Task: estimate the MACE-MPA-0 (machine-learned potential) result for tetragonal MnCoAs in P4/nmm (-1% biaxial strain parallel to (001)).
Answer: volume per atom 13.5 Å^3/atom

Task: estimate the Tersoff (force field) result for 4H-Ge in P63/mmc (+2.25% biaxial strain in the (10-10) plane).
Answer: volume per atom 23.4 Å^3/atom
Experimentally, unstrained Ge (Fd-3m) has a volume of 22.63 Å³/atom (diffraction).

Task: estimate the MACE-MPA-0+D3(BJ) (machine-learned potential) result for rhombohedral scandia in R-3c (15 GPa).
Answer: volume per atom 10.8 Å^3/atom
Experiment gives Sc2O3 (Ia-3) at ambient pressure a volume of 11.92 Å³/atom (diffraction).

Q: What does DFT (r2SCAN) give for rhombohedral NaAuC$_{2}$N$_{2}$ in R-3?
A: The volume per atom is 17.2 Å^3/atom.

Task: estimate the DFT (LDA) result for rutile tin dioxide in P4$_{2}$/mnm (+1% biaxial strain parallel to (001)).
Answer: volume per atom 12.3 Å^3/atom
Experiment gives unstrained SnO2 (P42/mnm) a volume of 11.92 Å³/atom (diffraction).

Task: estimate the EAM (force field) result for fluorite-type purple plague (1.5 GPa).
Answer: volume per atom 19.4 Å^3/atom
When AuAl2 (Fm-3m) at ambient pressure is measured, the volume is 18.00 Å³/atom (diffraction).

Task: estimate the MEAM (force field) result for L11 NiCu in R-3m.
Answer: volume per atom 11.3 Å^3/atom

Task: estimate the MACE-MPA-0 (machine-learned potential) result for orthorhombic titanium monosilicide in Cmmm (-2.4% [001] uniaxial strain).
Answer: volume per atom 14.5 Å^3/atom

Task: estimate the DFT (PBE) result for WFe2B3 in C2/m.
Answer: volume per atom 9.0 Å^3/atom

Q: What does RPBE give for tetragonal HfZrN$_{2}$ in P4/mmm (9 GPa)?
A: The volume per atom is 11.7 Å^3/atom.

Task: estimate the DFT (LDA) result for trigonal WZrS$_{3}$Se in P3m1.
Answer: volume per atom 19.5 Å^3/atom

Task: estimate the MACE-MPA-0+D3(BJ) (machine-learned potential) result for MgAl2ZrO6 in P4/mmm.
Answer: volume per atom 9.5 Å^3/atom

Task: estimate the PET-MAD-S 1.6 (machine-learned potential) result for orthorhombic Ta$_{2}$NbWAl$_{12}$ in Pmmm.
Answer: volume per atom 15.4 Å^3/atom

Task: estimate the MACE-MPA-0 (machine-learned potential) result for tetragonal Pb$_{3}$SnS$_{4}$ in P4/mmm.
Answer: volume per atom 26.7 Å^3/atom

Q: What does MACE-MPA-0 (machine-learned potential) give for monoclinic Fe$_{3}$CoMn$_{3}$ in Cm?
A: The volume per atom is 10.7 Å^3/atom.

Q: What does DFT (PBE) give for LiMg2 in P63/mmc (+1% uniaxial strain along [0001])?
A: The volume per atom is 21.9 Å^3/atom.